Computed values

Within PBEsol, the (10-10) surface of MgYAl<sub>4</sub> (space group #164) (film thickness 4.8 Å) is found to have a work function of 3.63 eV.

The (100) surface of copper silver sulfide (space group #62) (film thickness 15.9 Å) was studied in PBEsol, where its ionization energy equals 3.56 eV.

Within WC, the (001) surface of Ti2VGe6 (space group C222) (20.0 Å film) is found to have a density of states within about 0.2 eV of the Fermi level of 0.567 states/eV per atom.

A neutral Al vacancy (site 1 of 5) in In3Al5N6P2 (space group P3m1) (64-atom cell, from the pure elements) was studied in r2SCAN+D3(BJ), where its formation energy equals 5.66 eV.

A Cr dopant on an Y site in yttrium vanadate (space group #141) (substituted fraction x = 1/8) was studied in mTASK, where its net spin moment of the cell equals 3 μB and its largest spin moment on one atom equals 3.134 μB.

The (11-20) surface of HfZrCN (space group #156) (film thickness 4.8 Å) was studied in HSEsol, where its work function equals 3.35 eV.

Within HSE06+D3, a nanosheet of CaPS<sub>3</sub> (space group #148) (3L) is found to have a mean distance to the nearest neighbour of 2.185 Å, a height between the outermost atoms of 16.64 Å and a mean spacing of the layers of 6.657 Å.

Within PBEsol, BaInSb (space group Pnma) is found to have a volume of 35.3 Å³/atom.

An In dopant on a Sn site in U<sub>2</sub>Ir<sub>2</sub>Sn (space group #127) (16.7% In doping) was studied in HSE06, where its density of states within about 0.4 eV of the Fermi level equals 0.548 states/eV per atom, its spin polarisation near the Fermi level equals 22.57 %, its net spin moment of the cell equals 25.77 μB and its largest spin moment on one atom equals 1.906 μB.

Within MACE-MPA-0 (machine-learned potential), a neutral N interstitial in LaScC (space group #59) (36-atom supercell, referenced to the pure elements) is found to have a formation energy of -2.42 eV.

Within r²SCAN, gallium orthotantalate (space group #109) is found to have a calculated band gap of 2.94 eV. Experimentally, GaTaO4 (P2/c) has a band gap of 4.61 eV (powder, diffuse reflectance).

Within v2-sregTM, Bi substituting for Se (site 2 of 2) in Pb3SSeTe (space group P3m1) (1 in 6) (remark: doubtful) is found to have a net spin moment of the cell of 0.404 μB and a largest spin moment on one atom of 0.056 μB.

Within PET-MAD-S 1.6 (machine-learned potential), Mg<sub>3</sub>Y<sub>3</sub>CuGe<sub>2</sub> (space group #189) (remark: without LO-TO splitting) is found to have a highest zone-center phonon frequency of 298 cm-1.

Within HSE06, a neutral Mg antisite on the Ir site in MgTiIrRh (space group #216) (32-atom supercell, referenced to the pure elements) (remark: doubtful: it includes the strain energy of another functional's geometry) is found to have a formation energy of 2.80 eV.

Within PBEsol, the (10-10) surface of MgFe<sub>2</sub> (space group #194) (film thickness 8.3 Å) is found to have a work function of 3.98 eV.

CrFe<sub>5</sub>Al<sub>4</sub> (space group #123) was studied in PBEsol, where its lattice constant a equals 2.811 Å, its lattice constant c equals 14.26 Å, its density equals 6.471 g/cm³, its mean distance to the nearest neighbour equals 2.427 Å and its shortest distance between two atoms equals 2.390 Å.